Simulation summary

HSE06 hybrid DFT gives Ca1 F1 N1 O1 Sr2 in Pnma a calculated band-gap energy of 2.97 eV.
HSE06 hybrid DFT predicts that Ca3 O6 Te1 in P21/c has a calculated band-gap energy of 5.45 eV.
r2SCAN meta-GGA predicts that Gd16 Nb1 O40 Si7 in P1 has a calculated band-gap energy of 1.20 eV.
r²SCAN+rVV10 predicts that Cs1 S1 Sc1 Se1 in R3m has a calculated band-gap energy of 1.67 eV.
HSE06 hybrid DFT gives Ni5 V1 in P2/m a calculated band-gap energy of 0.00 eV.
r²SCANh gives PdSb32O47 in P1 a calculated band-gap energy of 2.38 eV.
HSEsol predicts that Mg2 P2 Se6 in R-3 has a calculated band-gap energy of 2.99 eV.
r2SCAN meta-GGA gives PaCo5 in F-43m a calculated band-gap energy of 0.00 eV.
GW (G0W0 from r²SCAN) gives Al1 Cs1 Li1 Na1 O3 in Cc a calculated band-gap energy of 6.11 eV.
HSE06 hybrid DFT gives Al1 N3 Sn1 Sr1 in Pmc21 a calculated band-gap energy of 2.40 eV.
HSE06 hybrid DFT gives Mg6 O9 Sc2 in P-31m a calculated band-gap energy of 6.04 eV.
Experiment gives Mg1 O4 Zn3 (alloy, P63mc) a band gap of 3.83 eV (film, optical absorption). HSE06 hybrid DFT predicts that Mg1 O4 Zn3 in P-4m2 has a calculated band-gap energy of 2.93 eV.
HSE06 hybrid DFT gives NaNbSe2 in P63/mmc a calculated band-gap energy of 1.00 eV.
r2SCAN meta-GGA predicts that B4 In3 K2 N4 Sb1 Sr1 in P3m1 has a calculated band-gap energy of 0.00 eV.
HSE06 hybrid DFT gives Be2 Po1 Te1 in Pmc21 a calculated band-gap energy of 2.38 eV.
In experiments on Ag3Sn (Pmmn), the band gap is 0 eV (a metal, no gap). r2SCAN meta-GGA predicts that Ag3Sn in Amm2 has a calculated band-gap energy of 0.00 eV.